DFT results

[PET-MAD-S 1.6 (machine-learned potential)] zinc-blende AlP (F-43m), -4.5% biaxial strain in the (001) plane: volume = 19.5 A^3/atom
[GFN1-xTB (tight binding)] zinc blende gallium arsenide: volume = 24.1 A^3/atom [experimental value: volume = 22.59 Å³/atom (diffraction)]
[PET-OMAD-S (machine-learned potential)] body-centered cubic molybdenum: G_VRH = 92.32 GPa, polycrystalline Young's modulus (Hill) = 247.5 GPa, elastic stiffness coefficient c11 = 425.0 GPa, elastic stiffness coefficient c12 = 175.3 GPa, elastic stiffness coefficient c44 = 75.31 GPa, Γ-point frequency of the computational cell's topmost phonon branch = 218.7 cm-1 [experimental value: shear modulus = 116 GPa (bcc), Young's modulus = 317 GPa (bcc, 294 K), C11 = 460 GPa (bcc, single crystal, 298 K), C12 = 176 GPa (bcc), C44 = 109 GPa (body-centered cubic, quoted earlier experiment)]
[PET-OMAD-S (machine-learned potential)] Nb3Ir (#223): longitudinal wave speed cL in a polycrystal = 5.227 km s⁻¹, S-wave velocity of the polycrystalline material = 2.700 km s⁻¹, Debye temperature ΘD from the average sound velocity = 352.0 K [experimental value: Debye temperature = 377 K (A15)]
[PET-OMAD-S (machine-learned potential)] Ni2In-type magnesium stannide (remark: without LO-TO splitting): highest Γ-point phonon frequency = 241 cm-1 [experimental value: Mg2Sn (antifluorite, Fm-3m): highest zone-centre phonon = 221 cm⁻¹ (ceramic, 300 K, Raman spectroscopy)]
[PET-OMAD-S (machine-learned potential)] rhodium aluminide (RhAl) (#156): volume = 14.2 A^3/atom
[PBEsol] ordered In0.5Ga0.5N (#115): cell parameter a = 3.337 Å, unit-cell parameter c = 4.784 Å, density ρ = 6.628 g/cc, average nearest-neighbor distance ⟨dNN⟩ = 2.014 Å
[LDA] zinc-blende ZnS (F-43m), +3% uniaxial strain along [001], other dimensions held: directional harmonic mean hole mass ⟨1/mh*⟩⁻¹ = 0.355 m0, strain energy Es = 5.261 meV/atom, uniaxial tensile stress (negative in compression) = 3.442 GPa [experimental value: unstrained ZnS (zincblende, F-43m): hole mass = 0.59 m_e (300 K)]
[AM05+SOC] NaPd (#227): average vF = 4.340 10⁵ m/s
[MACE-MPA-0 (machine-learned potential)] RuAlN2 (P-4m2) (remark: doubtful: it relaxed to a cell whose proportions differ from the given one's by over 8%; without LO-TO splitting): highest Γ-point phonon frequency = 439 cm-1
[PBEsol] 3R-calcium digermanide (#166) (remark: without LO-TO splitting): highest Γ-point phonon frequency = 226 cm-1
[PBEsol] rock salt titanium nitride: density ρ = 5.531 g/cc, average nearest-neighbor distance ⟨dNN⟩ = 2.102 Å, cell parameter a = 4.204 Å, average distance from Ti to its 6 nearest neighbors = 2.102 Å [experimental value: density = 5.44 g/cm³ (NaCl type), a = 4.244 Å]
[PET-OMAD-S (machine-learned potential)] HfNbC2 (#129), superlattice with 2/2 periodicity: incompressibility = 252 GPa
[PBE] BaCd2P2 (#164): calculated direct band gap = 0.921 eV [experimental value: band gap = 1.51 eV (extrapolated with Varshni's formula, for 0 K, by photoluminescence)]
[PBEsol] rock salt calcium selenide, uniaxial strain ∥ [001]: +2.25%: incompressibility = 49 GPa [experimental value: unstrained CaSe (rock-salt, Fm-3m): bulk modulus = 49 GPa]
[PBEsol] Ba2SrHg3 (P-3m1): DOS within ~0.4 eV of EF = 0.704 states/eV per atom, mixing energy relative to SrHg and BaHg in the Pm-3m structure = 2.254 meV/atom, G_VRH = 16.34 GPa, polycrystalline Young's modulus (Hill) = 41.48 GPa, Γ-point frequency of the computational cell's topmost phonon branch = 93.68 cm-1, Voigt-Reuss-Hill Poisson ratio ν_VRH = 0.270
[optB88-vdW] W3Ta2 (#166) (remark: doubtful: it includes the strain energy of another functional's geometry): formation energy from the elements = -0.11 eV per atom
[AM05] zinc-blende BeS (F-43m): Voigt-Reuss-Hill Poisson ratio ν_VRH = 0.216, longitudinal wave speed cL in a polycrystal = 8.731 km s⁻¹, S-wave velocity of the polycrystalline material = 5.252 km s⁻¹, Debye temperature ΘD from the average sound velocity = 713.2 K
[PBEsol] RbLaS2 (#166): elastic stiffness coefficient c13 = 24.26 GPa, elastic stiffness coefficient c33 = 61.30 GPa, elastic stiffness coefficient c44 = 22.09 GPa, Voigt-Reuss-Hill Poisson ratio ν_VRH = 0.261, longitudinal wave speed cL in a polycrystal = 4.212 km s⁻¹, S-wave velocity of the polycrystalline material = 2.394 km s⁻¹
[r2SCAN+D3(BJ)] cristobalite-type BAsO4 (I-4), +1.5% biaxial strain in the (001) plane: calculated energy band gap = 5.45 eV
[PBE] BN (F-43m), +3% biaxial strain in the (110) plane: directional harmonic mean hole mass ⟨1/mh*⟩⁻¹ = 0.548 m0
[PET-OMAD-S (machine-learned potential)] 3R-CaSi2 (R-3m): G_VRH = 44.36 GPa, polycrystalline Young's modulus (Hill) = 107.5 GPa, elastic stiffness coefficient c11 = 125.0 GPa, elastic stiffness coefficient c12 = 40.71 GPa, elastic stiffness coefficient c13 = 26.06 GPa, elastic stiffness coefficient c33 = 124.8 GPa
[r2SCAN+rVV10] hexagonal lithium peroxide (#194), under an applied pressure of 6 GPa: volume = 7.4 A^3/atom [experimental value: LiO (P63/mmc) at ambient pressure: volume = 8.37 Å³/atom (diffraction)]
[PET-OMAD-S (machine-learned potential)] Be2C (Fm-3m): volume = 6.7 A^3/atom [experimental value: volume = 6.77 Å³/atom (diffraction)]
[PBE] SnW3O8 (Immm) (remark: doubtful: the cell and its end members may not have kept one structure): mixing energy relative to SnO2 and WO2 in the P42/mnm structure = 94.57 meV/atom
[AM05] L11 PtCu (R-3m): DOS within ~0.2 eV of EF = 0.425 states/eV per atom, average vF = 7.386 10⁵ m/s
[PBEsol] hcp zinc, under an applied pressure of 8 GPa: elastic stiffness coefficient c33 = 118.4 GPa, elastic stiffness coefficient c44 = 45.36 GPa, Voigt-Reuss-Hill Poisson ratio ν_VRH = 0.294, longitudinal wave speed cL in a polycrystal = 4.918 km s⁻¹, S-wave velocity of the polycrystalline material = 2.657 km s⁻¹, Debye temperature ΘD from the average sound velocity = 373.1 K [experimental value: Zn (P63/mmc) at ambient pressure: Poisson's ratio = 0.25 (298 K), longitudinal speed of sound = 4200 m/s (typical value), transverse speed of sound = 2.44 km/s (polycrystal, 295 K), Debye temperature = 308 K (calorimetric); Zn (hcp, P63/mmc) at ambient pressure: C33 = 61 GPa (single crystal, 298 K), C44 = 38.3 GPa]
[HSE06] wurtzite cadmium sulphide: calculated energy band gap = 1.97 eV [experimental value: band gap = 2.42 eV (wurtzite, at Γ)]
[GFN1-xTB (tight binding)] zinc blende Si0.5Ge0.5, under an applied pressure of 1 GPa: calculated energy band gap = 0.31 eV [experimental value: Si0.5Ge0.5 (alloy, amorphous): optical gap = 1.43 eV (film, hydrogenated a-Si,Ge:H, about 50 at.% Ge, magnetron sputtered, Tauc plot)]
[HSE06@PBE] ordered Mg0.5Zn0.5O (#166), (0001) plane strained biaxially by +4.5%: calculated energy band gap = 3.92 eV [experimental value: Mg0.5Zn0.5O (alloy): band gap = 4.5 eV (film, metastable solid solution)]
[SevenNet-0 (machine-learned potential)] ordered Cd0.5Zn0.5O (#141): formation energy from the elements = -1.16 eV per atom
[PBEsol] B4 zinc oxide, (0001) plane strained biaxially by +2.4%: directional harmonic mean hole mass ⟨1/mh*⟩⁻¹ = 0.379 m0, strain energy Es = 8.727 meV/atom, average in-plane stress (tensile positive) = 4.931 GPa [experimental value: unstrained ZnO (P63mc): hole mass = 0.59 m_e (overall value)]